Computed values

magnesium gallium selenide (MgGa<sub>2</sub>Se<sub>4</sub>) (I-4) / HSE06 / calculated direct gap E<sub>g</sub>^dir: 2.97 eV [measured: band gap = 2.96 eV (defect chalcopyrite-like, tetragonal, powder, 300 K, UV-Vis-NIR diffuse reflectance)]